crystal; symmetry; method; volume per atom [Å³/atom]; measured
SrBiO2Cl; P21/m, no. 11; HSE; 22.1; -
In8N4P2SbAs; Cm, no. 8; r²SCAN; 21.5; -
CaCoB; P4/nmm, no. 129; r²SCAN; 17.2; -
ordered MgTe0.5S2.5; C2/c, no. 15; GGA-PBEsol; 21.4; -
4H-germanium; -; GGA-PBEsol; 23.0; Ge (Fd-3m): volume 22.64 Å³/atom (298 K, diffraction)
Ba2Cu2O3; C2/m, no. 12; MACE-MPA-0 (machine-learned potential); 21.9; -
ordered Hf0.75Zr0.25MnRhGe; P-43m, no. 215; HSE; 14.5; -
Pb5SnS6; C2/m; GGA-PBEsol; 25.4; -
ScZrIn; I4mm; GGA-PBEsol; 22.1; -
CuClI; P-1, no. 2; PET-MAD-S 1.6 (machine-learned potential); 26.7; -
ZrCoGe; P4/nmm, no. 129; r²SCAN; 15.6; -
CaHgGe; P4/nmm, no. 129; r²SCAN; 24.3; -
Zr2CoPd3Ge3; Amm2; HSE; 15.9; -
TaNb3Ir5; Imm2, no. 44; HSE; 15.7; -
ordered Sc8Se0.5S0.5; P-62m, no. 189; GGA-PBEsol; 22.1; -
Ti4MoIr3; Fmmm, no. 69; r²SCAN; 15.0; -
Ta3W3Mo2; Immm; EAM (force field); 16.5; -
SrPd2Al; P63/mmc, no. 194; r²SCAN; 22.1; -
ordered GaTe0.625Se0.375; Pm, no. 6; PET-OMAD-S+D3(BJ) (machine-learned potential); 26.1; -
ZrSn3O8; I-42m, no. 121; mBEEF; 11.5; -
Nb2CoPtGe2; Pmc21, no. 26; SevenNet-l3i5 (machine-learned potential); 15.3; -
D022 VPt3; I4/mmm, no. 139; GGA-PBEsol; 14.4; volume 14.36 Å³/atom (diffraction)
ZnSb2; P21/c, no. 14; r²SCAN; 31.0; -
ordered Sc2Ni3Sn1.5Ge0.5; Pm, no. 6; BEEF-vdW; 16.8; -